crystal, space group, case, expt., theory, V/N [Å³ per atom]
tetragonal Bi₄Ti₃O₁₂, -, "initial space group Fmmm, No. 69", Bi4Ti3O12 (Fmmm): volume 12.97 Å³/atom (diffraction), PBE, 13
Mg8S4Se3Te, P3m1, +0.75% biaxial strain in the (0001) plane, -, r²SCAN, 25
TiNbVN3, Imm2, +1.5% biaxial strain in the (100) plane, -, MACE-MPA-0 (machine-learned potential), 10
HfO2, Pca21, +1.6% biaxial strain in the (010) plane, unstrained HfO2 (P21/c): volume 11.53 Å³/atom (diffraction), PBEsol, 11
Ru₅Cu₂Al₇, P4/mmm, +1.6% equibiaxial strain in (001), -, r²SCAN, 13
PbGeSSe, P4/mmm, -, -, PBE, 25
Ge₂SSe, P2₁/c, -, -, optB88-vdW, 24
BeZnSeTe, P3m1, -, -, WC, 23
HfTiN2, P-6m2, -, -, PET-OMAD-S (machine-learned potential), 10
CuZrMoO₆, P4₂nm, -, -, SevenNet-0+D3(BJ) (machine-learned potential), 12
TiMo₃Ge₈, Pm, "ε_[100] = -1%, uniaxial", -, PET-OMAD-S (machine-learned potential), 16
rhombohedral Bi, -, -, volume 35.38 Å³/atom (diffraction), PBE+D3, 36